Simulation summary

* rutile MgF2 (P42/mnm), neutral F vacancy, 24-atom cell: DFT-r2SCAN calculated width of the largest electronic gap close to E_F 5.243 eV, calculated HOMO-LUMO gap 1.039 eV; vs measured: undoped MgF2 (P42/mnm): band gap = 12.2 eV
* MgAl2O4 spinel (Fd-3m), neutral Mg vacancy, 28-atom cell: PBE0 calculated width of the largest electronic gap close to E_F 5.007 eV, calculated HOMO-LUMO gap 1.926 eV, net spin magnetic moment per cell 2 μB, largest local spin magnetic moment μ_spin 0.428 μB
* GeSb2Se2Te2, neutral point defect V_Se (next to 3 Sb) in a sheet, 28-atom cell: rVV10 calculated width of the largest electronic gap close to E_F 0.250 eV, calculated HOMO-LUMO gap 0.250 eV
* ordered ZnS0.5Te0.5 (R3m), neutral point defect V_Te, 28-atom cell: DFT-PBE calculated width of the largest electronic gap close to E_F 1.016 eV, calculated HOMO-LUMO gap 1.016 eV; vs measured: undoped ZnS0.5Te0.5 (alloy): band gap = 2.36 eV
* cubic SrCl2, point defect Na_Sr, 1 in 16: PBE+D4 calculated width of the largest electronic gap close to E_F 5.263 eV, calculated HOMO-LUMO gap 0.000 eV; vs measured: undoped SrCl2 (Fm-3m): band gap = 7.5 eV (Cl K and L2)
* AlIn2GaP4 (Pm): DFT (LDA) calculated width of the largest electronic gap close to E_F 1.066 eV, calculated HOMO-LUMO gap 1.066 eV; vs measured: Al0.25Ga0.25In0.5P (alloy, F-43m): band gap = 2.25 eV (disordered alloy, at direct-indirect crossover composition)
* WMoO6 (Pm): HSE06@PBE calculated width of the largest electronic gap close to E_F 2.958 eV, calculated HOMO-LUMO gap 2.958 eV
* SnSi2C3 (P3m1), neutral point defect V_C (site 4 of 6), 36-atom cell: DFT-PBE calculated width of the largest electronic gap close to E_F 0.363 eV, calculated HOMO-LUMO gap 0.000 eV
* BaCu2Se2 (I4/mmm), point defect S_Se, 1 in 10: PBE+D3(BJ) calculated width of the largest electronic gap close to E_F 0.377 eV, calculated HOMO-LUMO gap 0.377 eV; vs measured: undoped BaCu2Se2 (Pnma): band gap = 1.8 eV (powder, 295 K, diffuse reflectance)
* Sn2Ge5Si5 (P1): PBE0 calculated width of the largest electronic gap close to E_F 1.258 eV, calculated HOMO-LUMO gap 1.258 eV
* cubic SrTiO3, neutral point defect V_Sr, 35-atom cell: DFT-PBEsol calculated width of the largest electronic gap close to E_F 1.861 eV, calculated HOMO-LUMO gap 0.000 eV; vs measured: undoped SrTiO3 (Pm-3m): band gap = 3.2 eV (powder, photoelectrochemical photocurrent spectrum)
* Na5MgAg2O4 (C2), far pair: DFT-PBEsol calculated width of the largest electronic gap close to E_F 0.369 eV, calculated HOMO-LUMO gap 0.340 eV
* willemite-II Si3N4, neutral point defect V_Si, 28-atom cell: PBE0 calculated width of the largest electronic gap close to E_F 3.085 eV, calculated HOMO-LUMO gap 2.217 eV, net spin magnetic moment per cell 4 μB, largest local spin magnetic moment μ_spin 0.527 μB; vs measured: undoped Si3N4 (amorphous): band gap = 5.0 eV (298 K)
* 4H-SiC (P6_3mc): HSE06@PBE calculated width of the largest electronic gap close to E_F 3.172 eV, calculated HOMO-LUMO gap 3.172 eV; vs measured: band gap = 3.26 eV (4H polytype)
* ScIn3O6 (R3): AM05 calculated width of the largest electronic gap close to E_F 2.132 eV, calculated HOMO-LUMO gap 2.132 eV
* KI (Fm-3m), point defect Ag_K, 1 in 16: HSE06@PBE calculated width of the largest electronic gap close to E_F 4.261 eV, calculated HOMO-LUMO gap 4.261 eV; vs measured: undoped KI (B1 (NaCl-type), Fm-3m): band gap = 6.2 eV